Computed values

compound	symmetry	case	functional	remark	result	lab value
ZrGeS3Se	#36	-	optB86b-vdW	-	volume 22.3 Å³ per atom	-
CrMn2Ni	#225	-	MACE-MPA-0 (machine-learned potential)	-	formation energy -0.05 eV per atom	-
MgGaInSe2Te2	C2	-	PBEsol	-	computed smallest direct gap 1.084 eV	-
GaAl2BP4	#160	biaxial ε∥ = -1.2%, (0001) plane	r²SCAN+rVV10	-	computed band gap 1.24 eV	-
hcp Ag	P63/mmc	-	PBEsol	-	density 10.73 g/cm³; mean distance to the nearest neighbour 2.868 Å; lattice constant a 2.868 Å; lattice constant c 4.685 Å; mean distance from Ag to its 12 nearest neighbours 2.868 Å	a = 2.93, c = 4.79 Å (diffraction); Ag (Fm-3m): density 10.5 g/cm³ (pure)
InGaN2	P-4m2	+1% biaxial strain in the (100) plane	HSE06	-	computed smallest direct gap 1.253 eV	In0.5Ga0.5N (alloy, wurtzite, P63mc): band gap 1.75 eV (film, 295 K, optical absorption)
Hf2TiAl	Fm-3m	-	HSE06	doubtful	volume 19.5 Å³ per atom	-
HfZrCS	#187	-	LDA	-	volume 14.4 Å³ per atom	-
LaIBr2	#36	under uniaxial strain of +2% in the [100] direction, other dimensions fixed	r²SCAN+D3(BJ)	-	energy relative to the unstrained cell 2.411 meV/atom; uniaxial stress, positive in tension 1.097 GPa	-
In7AlN4P4	#156	-	r2SCAN	doubtful: the result may have an error that comes from the set-up or the analysis	mean distance from the In site to its first shell of neighbours 2.335 Å	-
TlRhF6	#148	-	r²SCAN0	-	volume 13.5 Å³ per atom	-
HfTa3CN3	Pm-3m	-	PET-OMAD-S (machine-learned potential)	-	shear modulus (Hill average) 151.7 GPa; Young's modulus (Hill average) 390.2 GPa; elastic constant C11 667.1 GPa; elastic constant C12 123.7 GPa; elastic constant C44 100.5 GPa; Poisson's ratio (Hill average) 0.287	-
GaAl2As2Sb	#119	+0.75% strain applied along the [100] axis	r2SCAN	-	energy relative to the unstrained cell 0.432 meV/atom; uniaxial stress, positive in tension 0.776 GPa	-
Ba2LaLuPd4P4	#12	-	r²SCAN-L	-	density of states within about 0.4 eV of the Fermi level 0.293 states/eV per atom	-
MgZn3S2Se2	#160	-0.5% strain applied along the [0001] axis	LDA	-	computed band gap 1.33 eV	-
Cu2GaAlTe4	I-42m	-	r²SCAN+D3(BJ)-ATM	-	formation energy -0.36 eV per atom	-
Cd3HgSe2STe	#8	-	PET-MAD-S 1.6 (machine-learned potential)	-	volume 29.6 Å³ per atom	-
ordered AlP0.75As0.25	#115	-	PBEsol	-	volume 21.1 Å³ per atom	-
Sr3GaO	Pm-3m	-	HSE06	without LO-TO splitting	highest zone-center phonon 237 cm⁻¹	-
KTlAu4Nb2S8	#6	-	HSE06	-	volume 28.2 Å³ per atom	-
ZrRuTe	F-43m	+1.6% uniaxial strain along [111]	PBEsol	-	energy relative to the unstrained cell 2.688 meV/atom; uniaxial stress, positive in tension 2.639 GPa	-
CdRhNiSn	#216	-	HSE06	-	computed band gap 0.00 eV	-
Rb3AuBr2	#71	-	r2SCAN	doubtful	electron effective mass 0.67 electron masses	-
CN	#58	(010) plane strained biaxially by +1%, remaining dimensions unchanged	HSE06	-	computed smallest direct gap 5.851 eV	-